Computed values

## pyrochlore scandium disilicate [#227]
rigid-ion Morse (force field) results
remark: without LO-TO splitting
ω_max(Γ): 935 cm^-1

## AlWNb₂ [#123]
DFT (r2SCAN) results
average volume per atom: 16.9 Å³ per atom

## Co3Pd2Pt3 [P3m1]
AM05 results
theoretical bandgap energy: 0.00 eV

## rubidium hexafluororuthenate(V) [#166]
DFT (r2SCAN) results
average volume per atom: 16.0 Å³ per atom

## SnNiAu₂ [#123]
GAM results
N(E) within ~0.2 eV of EF: 0.618 states/eV per atom
mean Fermi speed: 5.573 10⁵ m/s
Voigt–Reuss–Hill shear modulus: 36.96 GPa
polycrystalline Young's modulus (Hill): 99.02 GPa
elastic constant C11: 127.9 GPa
elastic constant C12: 104.0 GPa

## vacancy-ordered double perovskite rubidium hexachlorostannate, at the lattice parameters of Cs₂SnCl₆
DFT-PBEsol results
Poisson's ratio (Voigt–Reuss–Hill average): 0.236
longitudinal sound velocity vl (polycrystalline): 2.158 km/s
transverse elastic wave velocity in the polycrystal: 1.268 km/s
Debye temperature ΘD from the average sound velocity: 133.8 K

## SnIBr₂ [#12], (001)-plane biaxial strain: -1%
r2SCANh results
theoretical lowest direct bandgap: 3.087 eV

## AlWTiC [#187], under uniaxial strain of +0.5% in the [1-100] direction
DFT (r2SCAN) results
average volume per atom: 13.4 Å³ per atom

## Zn3N2 [Fmmm], -1.2% uniaxial strain along [001]
DFT-PBEsol results
remark: doubtful: it relaxed to a cell whose proportions differ from the given one's by over 8%
N(E) within ~0.2 eV of EF: 0.086 states/eV per atom
E_strain: 1.424 meV/atom
σ_uniaxial (tensile > 0): -3.385 GPa

## ruthenium(IV) oxide [#12], (001)-plane biaxial strain: +1%
DFT (r2SCAN) results
distance from oxygen to the furthest atom in its first coordination sphere: 2.004 angstrom
strain component in the direction normal to (001): -1.574 %

## CdMgGe [#216], under uniaxial strain of +2.25% in the [111] direction
hybrid DFT (HSE06) results
theoretical bandgap energy: 0.00 eV

## GaYO₃ [#221]
HSE06+BSE results
refractive index at λ = 589 nm from the Bethe–Salpeter equation: 2.263

## Mo₂Nb₄Si₃Ge [#8]
hybrid DFT (HSE06) results
remark: doubtful: it includes the strain energy of another functional's geometry
heat of formation: -0.58 eV per atom

## Al₅Pt₂Ta [#139]
EAM (force field) results
remark: doubtful: it relaxed to a cell whose proportions differ from the given one's by over 8%
min. optical phonon freq. at Γ (imag. as negative): 61.04 cm^-1

## RhHf [#123]
PET-OMat-S (machine-learned potential) results
min. optical phonon freq. at Γ (imag. as negative): 131.4 cm^-1

## ScRh4Ga3 [Pmmm]
DFT (r2SCAN) results
N(E) within ~0.2 eV of EF: 0.300 states/eV per atom

## Sr2CrTaO6 [P4/mbm]
PBEsol+SOC results
remark: not the ground state; doubtful: it includes the strain energy of another functional's geometry
ΔE vs. I4/m order: 34.23 meV/atom

## Al₄Pd₃CoSr₂ [#115]
PET-OMat-S (machine-learned potential) results
Voigt–Reuss–Hill shear modulus: 25.19 GPa
polycrystalline Young's modulus (Hill): 67.85 GPa
elastic constant C11: 109.6 GPa
elastic constant C12: 48.96 GPa
elastic constant C13: 63.32 GPa
elastic constant C33: 94.33 GPa

## PS3F [Pc]
HSE06+D3 results
theoretical bandgap energy: 3.39 eV

## AgTiHf [#129]
DFT (r2SCAN) results
density: 9.870 g/cm3
nearest-neighbor distance averaged over all atoms: 2.831 angstrom
lattice constant a: 3.234 angstrom
c: 10.75 angstrom
minimum Ag–neighbor distance d_min: 2.775 angstrom

## UAsTe [#129], (001)-plane biaxial strain: +1.5%
DFT (r2SCAN) results
N(E) within ~0.2 eV of EF: 1.088 states/eV per atom
spin polarization near the Fermi level: 84.07 %
maximum local spin moment: 2.427 Bohr magnetons
E_strain: 4.536 meV/atom
average in-plane stress (σxx + σyy)/2 (tensile > 0): 1.731 GPa
experimental value: unstrained UAsTe (I4/mmm): ordered moment 1.59 μB (for U, at liquid helium temperature, by neutron diffraction)

## C₁₄H₁₄N₄O₆ [#2], at 1.5 GPa
DFT (LDA) results
remark: doubtful
CBM effective mass: 3.44 m₀

## GaSc₃Y₂N₆ [#6]
DFT (r2SCAN) results
CBM effective mass: 0.27 m₀

## Hf2AuAs4 [P-4m2]
hybrid DFT (HSE06) results
theoretical bandgap energy: 0.00 eV